{"compound": "Pb3GeSe4", "space_group": "Pm-3m", "method": "QSGW", "calculated energy gap [eV]": 0.28}
{"compound": "tetragonal Rh₃₄AsS₃₀", "space_group": "P4/mmm, No. 123", "system": "no spin", "method": "DFT (r2SCAN)", "calculated energy gap [eV]": 0.00}
{"compound": "monoclinic Cd₂Si(P₂O₇)₂", "space_group": "C2/c, No. 15", "method": "hybrid DFT (HSE06)", "calculated energy gap [eV]": 6.19}
{"compound": "monoclinic Ca₄Zr₃V₈WO₃₂", "space_group": "Cm, No. 8", "method": "hybrid DFT (HSE06)", "calculated energy gap [eV]": 1.32}
{"compound": "monoclinic CaThNb₂O₈", "space_group": "C2, No. 5", "method": "hybrid DFT (HSE06)", "calculated energy gap [eV]": 5.33}
{"compound": "In2SiTe", "space_group": "I-42d", "method": "hybrid DFT (HSE06)", "calculated energy gap [eV]": 1.10}
{"compound": "tetragonal Pb₂HfTiO₆", "space_group": "I4mm, No. 107", "method": "G0W0 with spin-orbit coupling", "calculated energy gap [eV]": 3.33}
{"compound": "rhombohedral RbYTe₂", "space_group": "R3̄m, No. 166", "method": "hybrid DFT (HSE06)", "calculated energy gap [eV]": 2.01}
{"compound": "rhombohedral CaZr(SO₄)₃", "space_group": "R3c, No. 161", "method": "hybrid DFT (HSE06)", "calculated energy gap [eV]": 5.91}
{"compound": "monoclinic CaYF₅", "space_group": "C2/c, No. 15", "method": "hybrid DFT (HSE06)", "calculated energy gap [eV]": 9.44}
{"compound": "monoclinic In₂TeS₂", "space_group": "Cc, No. 9", "method": "hybrid DFT (HSE06)", "calculated energy gap [eV]": 1.94}
{"compound": "tetragonal Ni₂PtSi", "space_group": "I4/mcm, No. 140", "method": "DFT (r2SCAN)", "calculated energy gap [eV]": 0.00}
{"compound": "CaPd4Si2", "space_group": "P42/mnm", "method": "DFT (r2SCAN)", "calculated energy gap [eV]": 0.00}
{"compound": "monoclinic Na₆MgAl₄Si₁₃O₃₆", "space_group": "C2, No. 5", "method": "hybrid DFT (HSE06)", "calculated energy gap [eV]": 7.18}
{"compound": "cubic Ca₄₈Ge₇MoO₆₄", "space_group": "Fm3̄m, No. 225", "method": "hybrid DFT (HSE06)", "calculated energy gap [eV]": 2.10}
{"compound": "Ag2InGaTe2Se2", "space_group": "C2", "method": "DD-RSH-CAM with spin-orbit coupling", "calculated energy gap [eV]": 1.27}
{"compound": "monoclinic SrPt₂Al₃", "space_group": "C2/m, No. 12", "method": "DFT (r2SCAN)", "calculated energy gap [eV]": 0.00}
{"compound": "AgHgBr3", "space_group": "Cmc21", "method": "r²SCAN+D4", "calculated energy gap [eV]": 1.23}
{"compound": "zinc-blende CdS", "space_group": "F4̄3m, No. 216", "measured": "band gap = 2.42 eV (sphalerite, 298 K)", "method": "DD-r²SCANH with spin-orbit coupling", "calculated energy gap [eV]": 2.58}
{"compound": "Ba2ZnO3", "space_group": "C2/c", "method": "DFT (r2SCAN)", "calculated energy gap [eV]": 3.44}
{"compound": "orthorhombic Sc₃Se₂S₂", "space_group": "Cmmm, No. 65", "method": "DFT (r2SCAN)", "calculated energy gap [eV]": 0.00}
{"compound": "hexagonal Zn₂GaO₂N", "space_group": "P6₃mc, No. 186", "method": "hybrid DFT (HSE06)", "calculated energy gap [eV]": 2.48}
{"compound": "orthorhombic ScInTe₃", "space_group": "Cmc2₁, No. 36", "system": "start: r²SCAN", "method": "GW (G0W0@r²SCAN)", "calculated energy gap [eV]": 1.48}
{"compound": "chalcopyrite AgAlSe₂", "measured": "band gap = 2.55 eV", "method": "hybrid DFT (HSE06)", "calculated energy gap [eV]": 2.31}
{"compound": "monoclinic Li₇Pd₅", "space_group": "C2/m, No. 12", "method": "DFT (r2SCAN)", "calculated energy gap [eV]": 0.00}
{"compound": "rhombohedral MgHfBr₆", "space_group": "R3̄, No. 148", "method": "hybrid DFT (HSE06)", "calculated energy gap [eV]": 3.72}
{"compound": "ThMn2Ge2", "space_group": "I4/mmm", "method": "DFT (r2SCAN)", "calculated energy gap [eV]": 0.00}
{"compound": "rock-salt PbPo", "method": "hybrid DFT (HSE06)", "calculated energy gap [eV]": 0.70}
{"compound": "orthorhombic Sr₂BiFeSe₅", "space_group": "Pnma, No. 62", "method": "r²SCAN+rVV10", "calculated energy gap [eV]": 0.95}
{"compound": "trigonal Bi₄GeTe₇", "space_group": "P3̄m1, No. 164", "measured": "band gap = 0.21 eV (electrical resistivity)", "method": "HSE06 with spin-orbit coupling", "calculated energy gap [eV]": 0.00}
{"compound": "orthorhombic La₂ZnO₄", "space_group": "Pnma, No. 62", "method": "hybrid DFT (HSE06)", "calculated energy gap [eV]": 4.36}
{"compound": "orthorhombic Cu₂CdSiTe₄", "space_group": "Pmn2₁, No. 31", "method": "hybrid DFT (HSE06)", "calculated energy gap [eV]": 1.39}